formula	space group	system	theory	remark	result	observed
cadmoselite (cadmium selenide)	-	-	bond-order (force field)	-	mean atomic volume 28 Å^3/atom	volume = 28.05 Å³/atom (diffraction)
silver(II) fluoride	P21/c, monoclinic	sheet, 2-layer slab	PBE+D4	-	DOS within ~0.2 eV of EF 0.631 states/eV per atom	-
AlGa3N2P2	P3m1, trigonal	-	GGA-PBE	doubtful: it includes the strain energy of another functional's geometry	formation energy per atom -0.3 eV/atom	-
Cd2Sn2As3P	C2, monoclinic	-	HSE	-	calculated band-gap energy 0.3 eV	-
ordered KCl0.5Br0.5(11-20) surface	R-3m, rhombohedral	film 6.8 angstroms in thickness	PBE+D3(BJ)	-	electron affinity χ 1.6 eV	-
TiNbAlC	P-6m2, hexagonal	substitutional Hg impurity at the Al site (next to 6 Al and 6 Ti), 1 out of 8	AM05	doubtful: it includes the strain energy of another functional's geometry	energy of substitution 0.4 eV	-
monoclinic sodium hydroxide(110) surface	-	film 9.4 angstroms in thickness	AM05	-	ionization energy 4.1 eV	-
GaAl3Sb2As2	Pm, monoclinic	-	WC	-	directionally averaged hole effective mass (harmonic mean) 0.147 m0	-
ordered Mg0.25Zn0.75O	I-42m, tetragonal	substitutional Ga impurity at the Zn site (site 2 of 2), 1 out of 12	SevenNet-l3i5+D3(BJ) (machine-learned potential)	-	energy of substitution -0.5 eV	-
Ge3Si3N8	P-6	-	PBE0@PBE	-	calculated largest eigenvalue gap in the neighborhood of the Fermi level 5.518 eV; calculated energy of the lowest unoccupied state relative to the highest occupied state 5.518 eV	-
ZrSnS4	P2/m, monoclinic	-	r2SCAN+D3(BJ)	doubtful: the gap is so narrow that the bands may be inverted	electron effective mass m* 0.42 m0	-
Ge2Sb4Se3Te5	Cm, monoclinic	-	optB88-vdW	-	mean atomic volume 31 Å^3/atom	-
zinc tin arsenide(11-20) surface	P3m1, trigonal	film 4.2 angstroms in thickness	PET-MAD-S 1.6 (machine-learned potential)	-	surface energy 0.5 J m-2	-
Ba2SrTi3O9	P-3m1, trigonal	-	r²SCAN	-	electron effective mass m* 0.63 m0	-
In2SeS	P-3m1	sheet, 2 layers	PBE+D3(BJ)	-	cleavage energy Ecl 0.3 J m-2	-
titanium monoselenide	Pnma, orthorhombic	-	GGA-PBEsol	-	DOS within ~0.4 eV of EF 0.617 states/eV per atom	-